Simulation summary

AgBiS (space group Pnma) by PBE => unit-cell parameter a 12.50 Å, b 4.403 Å, lattice constant c 6.381 Å, density 6.598 g/cm^3, average nearest-neighbor distance 2.553 Å, smallest interatomic separation 2.531 Å
monoclinic YLuTa2O8 (space group P2, no. 3) by PBE => unit-cell parameter a 5.120 Å, b 5.568 Å, lattice constant c 5.302 Å
trigonal ordered CdS0.25Se0.5Te0.25 (space group P3m1, no. 156), point defect In_Cd (next to 1 S and 3 Se), 1 of 16 replaced by PBEsol => unit-cell parameter a 4.353 Å, lattice constant c 14.19 Å, mean dopant–neighbour distance over the 4 closest atoms 2.636 Å, ΔV/V (per-atom volumes) 1.157 %
C15 ScAl2, point defect Hf_Sc, Hf doping level: 6.25% by r2SCAN => unit-cell parameter a 7.547 Å, mean dopant–neighbour distance over the 16 closest atoms 3.145 Å, ΔV/V (per-atom volumes) -0.398 %
Mn2SSe (space group R-3m) by PBEsol => unit-cell parameter a 3.658 Å, lattice constant c 17.70 Å
In2GaAs3 (space group F222) by PBE => unit-cell parameter a 6.033 Å, b 6.034 Å, lattice constant c 18.21 Å, density 5.251 g/cm^3, average nearest-neighbor distance 2.597 Å, average distance from Ga to its 4 nearest neighbors 2.535 Å
trigonal Ga2AlSb3 (space group P3m1, no. 156) by PBE => unit-cell parameter a 4.400 Å, lattice constant c 10.77 Å
half-Heusler YPtSb by PBE => unit-cell parameter a 6.615 Å [experimental value: a = 6.532 Å (powder)]
LaZnSbO (space group P4/nmm), N substituting for O, 1 in 8 by PBE => unit-cell parameter a 4.235 Å, lattice constant c 9.851 Å, mean dopant–neighbour distance over the 4 closest atoms 2.360 Å, ΔV/V (per-atom volumes) 1.585 %
Si2CN4 (space group Aea2) by PBEsol => unit-cell parameter a 5.508 Å, b 14.01 Å, lattice constant c 4.874 Å, density 2.194 g/cm^3, average nearest-neighbor distance 1.498 Å, smallest interatomic separation 1.209 Å [experimental value: a = 5.44, b = 13.58, c = 4.81 Å (powder, diffraction, on the paper's own axes)]
trigonal HfSeS (space group P3m1, no. 156) by r2SCAN+D3(BJ) => unit-cell parameter a 3.687 Å, lattice constant c 12.19 Å
Ta6AlSiC4 (space group P-6m2), Ge substituting for Si, 1 in 4 by PBE => unit-cell parameter a 3.123 Å, lattice constant c 18.78 Å, mean dopant–neighbour distance over the 6 closest atoms 2.729 Å, ΔV/V (per-atom volumes) 0.271 %
rhombohedral ordered Hf0.5Ti0.5C (space group R-3m, no. 166), point defect N_C, 1 of 14 replaced by r2SCAN => unit-cell parameter a 3.176 Å, lattice constant c 15.49 Å, mean dopant–neighbour distance over the 6 closest atoms 2.249 Å, ΔV/V (per-atom volumes) -0.473 %
Sc6InN7 (space group C2/m), O substituting for N (site 2 of 4), 1 in 14 by PBEsol => unit-cell parameter a 13.81 Å, b 3.180 Å, lattice constant c 7.777 Å, mean dopant–neighbour distance over the 6 closest atoms 2.298 Å, ΔV/V (per-atom volumes) -0.266 %
cubic BaSnO3 (space group Pm-3m, no. 221), point defect Ti_Sn, 1 of 8 replaced by PBEsol => unit-cell parameter a 4.116 Å, mean dopant–neighbour distance over the 6 closest atoms 1.998 Å, ΔV/V (per-atom volumes) -1.329 %
La2CuSi3 (space group P-6m2), Sr substituting for La, 1 in 8 by PBEsol => unit-cell parameter a 4.099 Å, lattice constant c 8.601 Å, mean dopant–neighbour distance over the 12 closest atoms 3.218 Å, ΔV/V (per-atom volumes) 0.718 %
W2MoGeSi5 (space group P1), In substituting for Ge, 1 in 4 by PBEsol => unit-cell parameter a 4.577 Å, b 4.559 Å, lattice constant c 6.467 Å, mean dopant–neighbour distance over the 10 closest atoms 2.705 Å, ΔV/V (per-atom volumes) 1.286 %
triclinic PtSn3P2 (space group P1, no. 1) by r2SCAN => unit-cell parameter a 5.433 Å, b 6.068 Å, lattice constant c 8.887 Å
orthorhombic GeS, point defect As_S, 1 of 16 replaced by PBEsol => unit-cell parameter a 10.27 Å, b 3.651 Å, lattice constant c 4.181 Å, mean dopant–neighbour distance over the 3 closest atoms 2.537 Å, ΔV/V (per-atom volumes) 0.009 %
tetragonal Li2PdH4 (space group I4/mmm, no. 139) by PBE => unit-cell parameter a 4.841 Å, lattice constant c 5.663 Å, density 3.111 g/cm^3, average nearest-neighbor distance 1.810 Å, smallest interatomic separation 1.646 Å
V2InC (space group P63/mmc), Cl substituting for C, under +1.5% of biaxial strain in the (0001) plane (on the ordered crystal's own axes), 25% Cl by PBEsol => unit-cell parameter a 3.029 Å, lattice constant c 14.03 Å, mean dopant–neighbour distance over the 6 closest atoms 2.515 Å, ΔV/V (per-atom volumes) 5.382 %
cubic Ta2MoCo (space group Fm-3m, no. 225) by PBE => unit-cell parameter a 6.311 Å, density 13.66 g/cm^3, average nearest-neighbor distance 2.733 Å, smallest interatomic separation 2.733 Å
monoclinic ordered SnS0.25Se1.75 (space group Pm, no. 6) by r2SCAN+D3(BJ) => unit-cell parameter a 6.593 Å, b 3.809 Å, lattice constant c 12.37 Å
trigonal ordered Hf0.5Zr0.5Cl3 (space group P-31m, no. 162) by PBE+D3(BJ) => unit-cell parameter a 6.328 Å, lattice constant c 5.981 Å, density 3.863 g/cm^3, average nearest-neighbor distance 2.515 Å, average distance from Zr to its 6 nearest neighbors 2.552 Å